First-principles data

With GLLB-SC, we obtain for KCu4AsS4 (P21) (on the r2SCAN structure) a theoretical band gap of 2.66 eV.
With r2SCAN, we obtain for GaF3 (R-3c) a theoretical band gap of 6.14 eV. Experimentally, it has a band gap of 9.6 eV (rhombohedral).
Calculations on scheelite-type europium(II) tungstate with r²SCANh yield a theoretical band gap of 1.21 eV.
With evGW0, we obtain for γ-tungsten trioxide (using the r²SCAN-relaxed structure) a theoretical band gap of 3.31 eV. Experimentally, it has a band gap of 2.7 eV (n-type).
With PBE0, we obtain for wolframite-type indium tantalate (using the r²SCAN-relaxed structure) a theoretical band gap of 6.08 eV.
With HSE06, corrected for spin-orbit coupling, we obtain for orthorhombic tungsten ditelluride a theoretical band gap of 0.00 eV. In the lab, WTe2 (Pmn21) shows a band gap of 0.07 eV (nanostructure, 1 layer, micro-focus laser ARPES at 30-40 K).
With r²SCANh, we obtain for HgF (I4/mmm) a theoretical band gap of 2.40 eV.
With PBE0, we obtain for VAgK2S4 (Fddd, orthorhombic) (at the r2SCAN+rVV10 geometry) a theoretical band gap of 3.04 eV.
Calculations on Ti5Sr2Ba3O15 (C2/m, monoclinic) (using the r²SCAN-relaxed structure) with HSE06 yield a theoretical band gap of 3.25 eV. As measured, Ba0.6Sr0.4TiO3 (alloy, Pm-3m) has an optical gap of 3.1 eV (ceramic, UV-vis absorption).
Calculations on tetradymite-type Sb2Te2Se with vdW-DF-cx yield a theoretical band gap of 0.00 eV. In experiments on it, the band gap is 0.34 eV (296 K, optical transmission).
With PBE0, we obtain for YbKSiS4 (P21, monoclinic) (using the r²SCAN-relaxed structure) a theoretical band gap of 2.81 eV. When YbKSiS4 (monoclinic) is measured, the band gap is 2.34 eV (single crystal).
Calculations on chromium(III) oxychloride (Pmmn, orthorhombic) (at the r2SCAN+U+rVV10 geometry) with G0W0 from HSE06 with spin-orbit coupling yield a theoretical band gap of 4.14 eV. Experiment gives it a band gap of 2.8 eV.